Ba2VO(PO4)2 [C2/c] / r²SCAN+U / Ps 0.0 μC cm⁻²
Ga2Te3 [Cc] / r²SCAN and r²SCAN+rVV10 / ε_inf 9.94 / ionic part of the relative permittivity 3.28 / n 3.15 / birefringence 0.146 / reflectance R (hν < Eg) 0.269 / optical polarizability 27.9 Å³ per formula unit
VMnO4 [Imma], at 300 kelvin / r²SCAN+U / phonon frequency below which 50% of the heat is carried for a grain size of 100 nm 135 cm-1 / phonon frequency below which 90% of the heat is carried for a grain size of 100 nm 372 cm-1
RuNa3H7 [P42/mnm] / r2SCAN / formation enthalpy -0.34 eV per atom
rutile SnO2, conduction-band electrons / HSE06 + spin-orbit coupling / thermoelectric power (TEP) at 600 K with doping of 1e+18 per cubic centimetre -395 μV K⁻¹ / thermoelectric power (TEP) at 600 K with doping of 1e+19 per cubic centimetre -206 μV K⁻¹ / thermoelectric power (TEP) at 600 K with doping of 1e+20 per cubic centimetre -66 μV K⁻¹
NaBrO3 [P213], conduction-band electrons / r²SCAN + spin-orbit coupling / thermoelectric power (TEP) at 300 K with doping of 1e+18 per cubic centimetre -761 μV K⁻¹ / thermoelectric power (TEP) at 300 K with doping of 1e+19 per cubic centimetre -562 μV K⁻¹ / thermoelectric power (TEP) at 300 K with doping of 1e+20 per cubic centimetre -364 μV K⁻¹ / thermoelectric power (TEP) at 300 K with doping of 1e+21 per cubic centimetre -168 μV K⁻¹
Cu2Si2As3P [C2] / r2SCAN / vibrational free energy at 50 K 40 meV atom⁻¹ / vibrational free energy at 100 K 37 meV atom⁻¹ / vibrational free energy at 200 K 21 meV atom⁻¹ / vibrational free energy at 298 K -5 meV atom⁻¹ / vibrational free energy at 600 K -125 meV atom⁻¹ / vibrational free energy at 1000 K -343 meV atom⁻¹
AgMgSb [F-43m], conduction-band electrons / r²SCAN + spin-orbit coupling (remark: The undoped crystal's own electrons and holes change the coefficient by 10 μV/K or more up to 10²¹ per cm³ at 300 K, up to 10²¹ at 600 K and up to 10²¹ at 900 K, and the second set's often at heavier doping and lower temperature too. Those values hang on the overlap, and on giving electrons and holes the same relaxation time. r2SCAN can close a real gap. HSE06 gives these bands no gap) / thermoelectric power (TEP) at 900 K with doping of 1e+18 per cubic centimetre 0 μV K⁻¹ / thermoelectric power (TEP) at 900 K with doping of 1e+19 per cubic centimetre 0 μV K⁻¹ / thermoelectric power (TEP) at 900 K with doping of 1e+20 per cubic centimetre -2 μV K⁻¹ / thermoelectric power (TEP) at 900 K with doping of 1e+21 per cubic centimetre -23 μV K⁻¹
HgCu2SiS4 [I-42m] / r²SCAN + spin-orbit coupling (remark: The undoped crystal's own electrons and holes change the coefficient by 10 μV/K or more up to 10¹⁸ per cm³ at 600 K and up to 10¹⁹ at 900 K, and the second set's often at heavier doping and lower temperature too. Those values, of which some even have their sign reversed, hang on the gap, and on giving electrons and holes the same relaxation time. r2SCAN usually makes a gap too narrow. HSE06 gives these bands a gap of 1.56 eV) / Seebeck coefficient Sa of the undoped material at 600 K -395 μV K⁻¹ / Seebeck coefficient Sa of the undoped material at 900 K -277 μV K⁻¹ / Seebeck coefficient Sc of the undoped material at 600 K -326 μV K⁻¹ / Seebeck coefficient Sc of the undoped material at 900 K -204 μV K⁻¹
ScB2C2 [Pbam] / r2SCAN / ω_max 1221 cm-1 / average phonon frequency 635 cm-1 / θD (from mean phonon frequency) 1219 K / maximum phonon gap 49 cm-1 / zero-point energy 118.2 meV atom⁻¹ / cv at 298 K 0.723 J/g·K
ZnMgBaS3 [Cmcm], at 300 kelvin / r2SCAN / median free path of the heat carriers 9.4 nm / median speed of heat-carrying phonons 2.2 km s⁻¹ / median relaxation time of heat-carrying phonons 4.7 ps
CeHf3O8 [P-1], holes / r²SCAN + spin-orbit coupling / thermoelectric power (TEP) at 600 K with doping of 1e+18 per cubic centimetre 786 μV K⁻¹ / thermoelectric power (TEP) at 600 K with doping of 1e+19 per cubic centimetre 588 μV K⁻¹ / thermoelectric power (TEP) at 600 K with doping of 1e+20 per cubic centimetre 390 μV K⁻¹ / thermoelectric power (TEP) at 600 K with doping of 1e+21 per cubic centimetre 194 μV K⁻¹
IrRuLaBa3O9 [P63mc], at 300 kelvin / r2SCAN / cubic anharmonic force as a percentage of the harmonic force at classical thermal displacements 17 / % of heat-carrying phonon scattering from 4ph processes 13 / wave-like tunneling share of κL in percent 35
CoHfP [Pnma], conduction-band electrons / r²SCAN + spin-orbit coupling (remark: The undoped crystal's own electrons and holes change the coefficient by 10 μV/K or more up to 10²⁰ per cm³ at 300 K, up to 10²¹ at 600 K and up to 10²¹ at 900 K, and the second set's often at heavier doping and lower temperature too. Those values hang on the overlap, and on giving electrons and holes the same relaxation time. r2SCAN can close a real gap. HSE06 gives these bands no gap) / thermoelectric power (TEP) at 600 K with doping of 1e+18 per cubic centimetre -34 μV K⁻¹ / thermoelectric power (TEP) at 600 K with doping of 1e+19 per cubic centimetre -35 μV K⁻¹ / thermoelectric power (TEP) at 600 K with doping of 1e+20 per cubic centimetre -42 μV K⁻¹ / thermoelectric power (TEP) at 600 K with doping of 1e+21 per cubic centimetre -59 μV K⁻¹
ThBa3F10 [Cmcm] / r2SCAN / nearest-neighbour bond length d(Th–F) 2.25 Å / nearest-neighbour bond length d(Ba–F) 2.64 Å
Mg2Cu [Fddd] / r2SCAN / vibrational free energy at 50 K 34 meV atom⁻¹ / vibrational free energy at 100 K 31 meV atom⁻¹ / vibrational free energy at 200 K 15 meV atom⁻¹ / vibrational free energy at 298 K -12 meV atom⁻¹ / vibrational free energy at 600 K -136 meV atom⁻¹ / vibrational free energy at 1000 K -361 meV atom⁻¹
SnGa7Ba2 [P-4m2] / r2SCAN / Drude plasma frequency in the a direction 6.0 eV / ħω_p,c 2.3 eV
MnBiS2Br [C2/m] / r²SCAN and PBEsol+U / ε_inf 8.46 / ionic part of the relative permittivity 21.7 / n 2.91 / birefringence 0.427 / reflectance R (hν < Eg) 0.239 / optical polarizability 20.2 Å³ per formula unit
CaAsP2 [P-1], at 600 kelvin / r2SCAN / single-grain lattice thermal conductivity κl (a axis, 100 nm grain) 1.9 W/mK / κL ∥ b (within one 100 nm grain) 1.2 W/mK / κL along c in a single 100 nm grain 1.9 W/mK
monoclinic SnK2Cl6, conduction-band electrons / r²SCAN + spin-orbit coupling / thermoelectric power (TEP) at 900 K with doping of 1e+18 per cubic centimetre -594 μV K⁻¹ / thermoelectric power (TEP) at 900 K with doping of 1e+19 per cubic centimetre -397 μV K⁻¹ / thermoelectric power (TEP) at 900 K with doping of 1e+20 per cubic centimetre -208 μV K⁻¹ / thermoelectric power (TEP) at 900 K with doping of 1e+21 per cubic centimetre -55 μV K⁻¹
CrYS3 [Pnma] / r2SCAN / ω_max 359 cm-1 / average phonon frequency 220 cm-1 / θD (from mean phonon frequency) 422 K / maximum phonon gap 0 cm-1 / zero-point energy 40.9 meV atom⁻¹ / cv at 298 K 0.474 J/g·K
BaInBF6 [P1] / r²SCAN+rVV10 / vibrational free energy at 50 K 59 meV atom⁻¹ / vibrational free energy at 100 K 54 meV atom⁻¹ / vibrational free energy at 200 K 36 meV atom⁻¹ / vibrational free energy at 298 K 10 meV atom⁻¹ / vibrational free energy at 600 K -108 meV atom⁻¹ / vibrational free energy at 1000 K -320 meV atom⁻¹
BiZnCa2As [P21/m] / r²SCAN+rVV10 / √⟨u_a²⟩ of Ca at 298 K 0.144 Å / root mean square displacement (RMSD) of Ca along the crystallographic b axis at 298 K 0.112 Å / rms displacement of Ca along c at 298 K 0.119 Å / √⟨u_a²⟩ of Zn at 298 K 0.120 Å / root mean square displacement (RMSD) of Zn along the crystallographic b axis at 298 K 0.122 Å / rms displacement of Zn along c at 298 K 0.157 Å
cubic LaH3, free holes / r²SCAN + spin-orbit coupling (remark: The undoped crystal's own electrons and holes change the coefficient by 10 μV/K or more up to 10¹⁸ per cm³ at 300 K, up to 10¹⁹ at 600 K and up to 10²⁰ at 900 K, and the second set's often at heavier doping and lower temperature too. Those values hang on the gap, and on giving electrons and holes the same relaxation time. r2SCAN usually makes a gap too narrow. HSE06 gives these bands a gap of 0.21 eV) / thermoelectric power (TEP) at 300 K with doping of 1e+18 per cubic centimetre 92 μV K⁻¹ / thermoelectric power (TEP) at 300 K with doping of 1e+19 per cubic centimetre 126 μV K⁻¹ / thermoelectric power (TEP) at 300 K with doping of 1e+20 per cubic centimetre 34 μV K⁻¹
Zn4TeSe3 [R3m] / HSE06 + spin-orbit coupling / undoped Seebeck coefficient α at 900 K (scattering rate ∝ DOS) -662 μV K⁻¹
Ti2PdS6 [P-1] / r²SCAN+rVV10 / mean vibrational wavenumber of the Pd sublattice 146 cm-1 / mean vibrational wavenumber of the Ti sublattice 250 cm-1 / mean vibrational wavenumber of the S sublattice 262 cm-1
uklonskovite (NaMg(SO4)F·2H2O), free holes / r²SCAN + spin-orbit coupling (remark: The holes are so heavy that they may hop rather than move in bands, which the calculation assumes) / thermoelectric power (TEP) at 300 K with doping of 1e+18 per cubic centimetre 748 μV K⁻¹ / thermoelectric power (TEP) at 300 K with doping of 1e+19 per cubic centimetre 550 μV K⁻¹ / thermoelectric power (TEP) at 300 K with doping of 1e+20 per cubic centimetre 352 μV K⁻¹ / thermoelectric power (TEP) at 300 K with doping of 1e+21 per cubic centimetre 160 μV K⁻¹
HoNaS2 [R-3m], at 600 kelvin / r2SCAN / cubic anharmonic force as a percentage of the harmonic force at classical thermal displacements 28 / % of heat-carrying phonon scattering from 4ph processes 16 / wave-like tunneling share of κL in percent 6
Rb3BAs2 [C2/c] / HSE06 / ε_inf 4.27 / n 2.07 / birefringence 0.475 / reflectance R (hν < Eg) 0.121 / optical polarizability 25.3 Å³ per formula unit
Zr4Sr4O11 [P1] / r2SCAN / √⟨u_a²⟩ of O at 298 K 0.094 Å / root mean square displacement (RMSD) of O along the crystallographic b axis at 298 K 0.102 Å / rms displacement of O along c at 298 K 0.095 Å
wurtzite GaP [P63mc] / r2SCAN (remark: without LO-TO splitting) / highest-frequency Γ mode without LO–TO splitting 375 cm-1; vs expt.: GaP (zinc blende, F-43m): highest zone-centre phonon = 367.3 cm⁻¹ (300 K, Raman scattering)
YAlO3 [R-3c], holes / HSE06 + spin-orbit coupling / thermoelectric power (TEP) at 600 K with doping of 1e+18 per cubic centimetre 719 μV K⁻¹ / thermoelectric power (TEP) at 600 K with doping of 1e+19 per cubic centimetre 522 μV K⁻¹ / thermoelectric power (TEP) at 600 K with doping of 1e+20 per cubic centimetre 332 μV K⁻¹ / thermoelectric power (TEP) at 600 K with doping of 1e+21 per cubic centimetre 181 μV K⁻¹